Pd2TeSe3 (space group P21) (-2.25% biaxial strain in the (010) plane) was studied in MACE-MPA-0 (machine-learned potential), where its volume per atom equals 21.6 A^3/atom.

ordered W<sub>0.25</sub>Mo<sub>0.75</sub>O<sub>2</sub> (space group Cmmm, orthorhombic) was studied in GGA-PBE, where its volume per atom equals 11.2 A^3/atom.

Within MACE-MPA-0 (machine-learned potential), Pb<sub>2</sub>TiSnO<sub>6</sub> (space group Pmm2, orthorhombic) (+1% equibiaxial strain in (010)) is found to have a volume per atom of 13.9 A^3/atom.

Within MACE-MPA-0 (machine-learned potential), PdBi2 (space group Pnnm) is found to have a volume per atom of 27.3 A^3/atom. Experiment gives PdBi2 (I4/mmm) a volume of 24.46 Å³/atom (diffraction).